Simulation summary

C<sub>4</sub>H<sub>6</sub>O<sub>2</sub> in Fdd2, #43 by r²SCAN+D3(BJ) (remark: doubtful) => lattice constant a 7.552 angstrom, unit cell dimension c 4.236 angstrom
Lu<sub>9</sub>ZnGa<sub>2</sub> in Cmmm, #65 by PBEsol => compression modulus 56 GPa
MgPb3Sn2Te6 in P3m1 by vdW-DF2 => cell volume per atom 36.7 Å³/atom
Mg8SSe7 in P3m1 by SCAN => theoretical E<sub>g</sub>^dir 3.368 eV
TiSeHBr in R3m, #160, constrained to the HfSeHBr lattice by GW (G₀W₀@HSE06) => theoretical band gap 2.10 eV
Co<sub>2</sub>Al<sub>5</sub> in R-3m, #166, non-spin-polarized by PBEsol => cell volume per atom 13.7 Å³/atom; vs lab value: Co2Al5 (P63/mmc): volume 13.67 Å³/atom (diffraction)
ZrSn<sub>2</sub>S<sub>6</sub> in P-31c, #163 by HSE06+D3 => D<sub>calc</sub> 4.059 g/cm³, average nearest-neighbour interatomic distance 2.558 angstrom, lattice constant a 6.349 angstrom, unit cell dimension c 12.21 angstrom
Sb<sub>2</sub>OS<sub>2</sub> in C2/m, #12 by DD-PBE0 => theoretical E<sub>g</sub>^dir 1.792 eV
Mg<sub>4</sub>Zn<sub>3</sub>O<sub>7</sub> in R-3m, #166, biaxially strained by -3% in the (0001) plane, cell otherwise fixed by PBEsol => theoretical E<sub>g</sub>^dir 2.626 eV
NbRu<sub>2</sub>Al<sub>3</sub> in P4/mmm, #123, strained +3.38% in shear between [001] and [100] by HSE12s => theoretical band gap 0.00 eV
CsCd<sub>4</sub>Bi<sub>3</sub> in P4/mmm, #123 by PET-OMat-S (machine-learned potential) => Voigt–Reuss–Hill shear modulus 2.46 GPa, modulus of elasticity (Hill average) 7.03 GPa, elastic tensor component C<sub>11</sub> 22.91 GPa, elastic tensor component C<sub>12</sub> 15.93 GPa, elastic tensor component C<sub>13</sub> 14.01 GPa, elastic tensor component C<sub>33</sub> 19.59 GPa
MgInFeCl<sub>6</sub> in P312, #149 by MACE-MPA-0 (machine-learned potential) (remark: without LO-TO splitting) => top zone-centre optical mode 240 cm-1
TiTa<sub>2</sub>S<sub>2</sub>Se<sub>4</sub> in P3m1, #156 by optB88-vdW (remark: doubtful: it includes the strain energy of another functional's geometry) => E<sub>f</sub> -1.05 eV/atom
C<sub>6</sub>H<sub>28</sub>N<sub>6</sub>S<sub>6</sub>Ge<sub>2</sub> in P-1, #2 by HSE06 => theoretical E<sub>g</sub>^dir 3.831 eV
HfSn2SSe5 in P3m1, -0.75% uniaxial strain along [1-100] by rev-vdW-DF2 (remark: doubtful) => m<sub>e</sub>* 0.39 m₀
Mn<sub>3</sub>Ir<sub>4</sub>Ga in Pmmm, #47, biaxially strained by -2.4% in the (001) plane, cell otherwise fixed by PBEsol (remark: doubtful) => average nearest-neighbour interatomic distance 2.551 angstrom, shortest bond length from Ga to its first coordination sphere 2.560 angstrom, largest Ga–ligand distance in the first coordination shell 2.738 angstrom
Rh<sub>3</sub>CuAl<sub>2</sub> in P3m1, #156 by HSE06 => E<sub>f</sub> -0.52 eV/atom
Pt<sub>4</sub>CoNi<sub>5</sub> in P4/mmm, #123 by LDA => elastic tensor component C<sub>13</sub> 214.5 GPa, elastic tensor component C<sub>33</sub> 306.0 GPa, elastic tensor component C<sub>44</sub> 142.5 GPa, highest spin magnetic moment among all atomic sites 1.769 μ_B, magnetocrystalline anisotropy energy (positive for an easy axis) 0.373 meV per atom, E<sub>MCA</sub>/V (easy axis positive) 4.949 MJ/m³
Sc<sub>4</sub>ZrSe in C2/c, #15 by PBEsol => theoretical band gap 0.00 eV
Sb2SSeTe in C2/m, no. 12, -1% biaxial strain in the (100) plane by r²SCAN+D3(BJ) => cell volume per atom 27.8 Å³/atom
Ta3W3Ru2 in Immm by PBEsol => Debye temperature from elastic constants 308.2 K
Ba2MnO3 in P-3m1 by PET-OMat-S (machine-learned potential) => cell volume per atom 18.0 Å³/atom; vs lab value: Ba2MnO3 (Cc): volume 17.88 Å³/atom (diffraction)
Ir<sub>3</sub>Si in I4/mcm, #140, +1.5% equibiaxial strain in (001) by vdW-DF-C09 => theoretical band gap 0.00 eV
Ge<sub>2</sub>H<sub>6</sub>Zn in P2<sub>1</sub>/c, #14 by PET-MAD-S 1.6 (machine-learned potential) (remark: doubtful: it includes the strain energy of another functional's geometry) => E<sub>f</sub> 0.20 eV/atom
BeHgZn2Te4 in R3m by HSE06 (remark: doubtful: it includes the strain energy of another functional's geometry) => E<sub>f</sub> -0.45 eV/atom
NiPtAl<sub>12</sub> in P-1, #2 by r²SCAN => average DOS within approximately ±0.4 eV of the Fermi level 0.340 states/eV per atom
Ce2PdPt5Al4 in Cmmm by r²SCAN => spin polarization near the Fermi level 51.17 %, highest spin magnetic moment among all atomic sites 1.029 μ_B
Cd5Sn2S7 in C2/m, at 2 GPa by LDA => theoretical band gap 0.00 eV
Ta2Mo5 in R-3m, +2% biaxial strain in the (10-10) plane by r²SCAN => ε<sub>⊥</sub> (normal to the (10-10) plane) -1.743 %
VRu2Ga in Fm-3m by TPSS => average DOS within approximately ±0.4 eV of the Fermi level 0.294 states/eV per atom
HfGeO4 in I-4m2 by r²SCAN => D<sub>calc</sub> 7.161 g/cm³, average nearest-neighbour interatomic distance 1.923 angstrom, lattice constant a 3.813 angstrom, unit cell dimension c 10.05 angstrom, average nearest-neighbor distance at the 6-coordinate Ge site 1.922 angstrom
RbAlS<sub>2</sub> in Ama2, #40 by LDA => E<sub>f</sub> -1.37 eV/atom